First-principles data

| Crystal | Symmetry | System | Method | Remark | Result | experiment |
|---|---|---|---|---|---|---|
| Ti2WAl5 | Pmm2 | - | PBE | doubtful: it includes the strain energy of another functional's geometry | formation enthalpy -0.26 eV/atom | - |
| trigonal InGa2AlSe4 | P3m1, no. 156 | -2% biaxial strain parallel to (0001) | PET-MAD-S 1.6+D3(BJ) (machine-learned potential) | - | strain energy per atom 7.369 meV per atom; half-trace of the in-plane stress tensor (compression negative) -2.380 GPa | - |
| hexagonal AsTe | P63/mmc, no. 194 | wurtzite starting geometry | r²SCAN+D3(BJ) | - | formation enthalpy 0.36 eV/atom | - |
| orthorhombic CoNiSi2 | Pmn21, no. 31 | - | PBE | - | density of states within about 0.2 eV of the Fermi energy 0.335 states/eV per atom | - |
| monoclinic Sc3InGa2N6 | C2, no. 5 | using the Sc3InAl2N6 cell parameters | r2SCAN | - | orientationally averaged effective hole mass (harmonic average) 0.560 m_0 | - |
| PdTe2 | P-3m1 | +3.6% biaxial strain in the (0001) plane | PBE | without LO-TO splitting | highest phonon wavenumber at q = 0 (without LO–TO splitting) 162 cm^-1 | - |
| matlockite-type SrFCl | - | - | PBEsol | - | volume 19.3 Å³ per atom | volume = 19.74 Å³/atom (diffraction) |
| hexagonal Ti6BSi2 | P-62m, no. 189 | -0.8% biaxial strain parallel to (0001) | PBE | - | density of states within about 0.2 eV of the Fermi energy 0.674 states/eV per atom; strain energy per atom 1.794 meV per atom; half-trace of the in-plane stress tensor (compression negative) -2.433 GPa | - |
| NaBiTi2O6 | R3 | - | PBEsol | - | calculated E_g^dir 2.794 eV | Na0.5Bi0.5TiO3 (alloy, R3c): optical gap = 3.03 eV (ceramic, direct-gap Tauc extrapolation, UV-visible Tauc plot) |
| MnFeCo6 | P4/mmm | - | LDA | - | formation enthalpy 0.00 eV/atom | - |
| rhombohedral KLuS2 | R-3m, no. 166 | +1.5% biaxial strain parallel to (10-10) | PBEsol | - | calculated electronic band gap 2.08 eV | KLuS2 (R-3m): optical gap = 4.03 eV (at room temperature, by photoluminescence excitation, on Eu-doped single-crystalline platelets) |
| monoclinic Si3N2P2 | P21/m, no. 11 | - | PBEsol | - | G_H 60.54 GPa; Young's modulus E in the Hill approximation 147.8 GPa | - |
| trigonal Al3NPAs | P3m1, no. 156 | - | PBE | doubtful: it includes the strain energy of another functional's geometry | formation enthalpy -0.49 eV/atom | - |
| tetragonal HfPdGe | P4/nmm, no. 129 | - | PET-MAD-S 1.6 (machine-learned potential) | without LO-TO splitting | highest phonon wavenumber at q = 0 (without LO–TO splitting) 227 cm^-1 | - |
| Sr2FeVO6 | P4/mmm | at 4 GPa | PBEsol | - | unit cell dimension a 3.787 Å; c lattice constant 7.533 Å; density ρ 5.810 g/cm3; average nearest-neighbour interatomic distance 2.024 Å | - |
| tetragonal MoCrNi2 | P4/mmm, no. 123 | +2.4% biaxial strain parallel to (001) | PET-MAD-S 1.6 (machine-learned potential) | - | volume 12.1 Å³ per atom | - |
| orthorhombic Ga2PAs | Pmn21, no. 31 | +1% biaxial strain parallel to (001) | PBE+D3(BJ) | - | strain energy per atom 1.598 meV per atom; half-trace of the in-plane stress tensor (compression negative) 1.185 GPa | - |
| NbSe2 | - | sheet | LDA | - | calculated electronic band gap 0.00 eV | - |
| β-HCrO2 | Pmn21, no. 31 | - | r²SCAN+rVV10 | not the ground state | magnetic moment per atom 0.75 μB per atom | - |
| tetragonal HfVO4 | I-4m2, no. 119 | FM | LAK | - | magnetic moment per atom 0.17 μB per atom | - |
| TiTaGe2Si2 | F222 | +1.6% biaxial strain in the (001) plane, other dimensions held | LDA | - | average nearest-neighbour interatomic distance 2.578 Å; smallest first-neighbour distance of tantalum 2.610 Å; maximum first-shell Ta–neighbour separation r_max 2.855 Å | - |
| rhombohedral Li2TaNbO6 | R-3, no. 148 | uniaxial strain ε = -0.75% along [0001] | HSE06@PBE | - | calculated electronic band gap 4.74 eV | - |
| NbW3CrN5 | P3m1 | - | PBE | - | volume 10.1 Å³ per atom | - |
| monoclinic CuGaBr4 | C2/m, no. 12 | uniaxial strain ε = +1% along [010] | HSE06 | - | calculated electronic band gap 1.62 eV | - |
| orthorhombic RbNiZrF7 | Cmcm, no. 63 | - | PBE+U | - | unit cell dimension a 6.554 Å; length of lattice vector b 11.35 Å; c lattice constant 8.116 Å | - |
| PbSi4 | R3m | - | r2SCAN | - | volume 23.7 Å³ per atom | - |
| monoclinic Li2TeO3 | Cc, no. 9 | - | LDA | - | electron band mass 0.91 m_0 | - |
| trigonal PbSi5C6 | P3m1, no. 156 | - | HSE06@PBE | - | calculated electronic band gap 1.04 eV | - |
| Cd2Bi2O7 | Fd-3m | - | PBE | - | calculated electronic band gap 0.00 eV | - |
| cubic ScN | - | - | r2SCAN | - | G_H 168.4 GPa; Young's modulus E in the Hill approximation 400.2 GPa; second-order elastic constant C11 419.5 GPa; second-order elastic constant C12 110.9 GPa; second-order elastic constant C44 178.6 GPa | - |
| InAs | Pa-3 | - | r²SCAN+rVV10 | - | bulk modulus B 59 GPa | InAs (F-43m): bulk modulus = 58 GPa (300 K) |
| hexagonal La4MnOS6 | P63mc, no. 186 | - | r2SCAN | not the ground state | magnetic moment per atom 0.42 μB per atom | - |